Compound  Symmetry  Case  experimental value  Functional  Volume [Å3/atom]
Cs2LiInI6  P4/mmm  -  -  DFT (PBE)  44.7
TaNbNi6  Pmm2  +1.5% biaxial strain in the (100) plane  -  rSCAN  12.2
Sn  R-3  -  Sn (I41/amd): volume = 27.06 Å³/atom (298 K, diffraction)  DFT (PBE)  32.2
PbHgS$_{2}$  P3m1  -  -  PET-OMat-S (machine-learned potential)  31.4
rocksalt NaCl  -  pressure: 2 GPa  NaCl (Fm-3m) at ambient pressure: volume = 22.42 Å³/atom (295 K, diffraction)  PET-OMat-S (machine-learned potential)  21.5
Sr$_{2}$ZrTiO$_{6}$  I4/m  biaxial ε$_{∥}$ = -0.75%, (001) plane  -  rigid-ion Morse (force field)  13.0
GaAlP$_{2}$  P-4m2  -  -  GFN1-xTB (tight binding)  21.9
W$_{2}$MoS$_{3}$Se$_{3}$  Cm  biaxial ε$_{∥}$ = -1.5%, (001) plane  -  optB88-vdW  19.6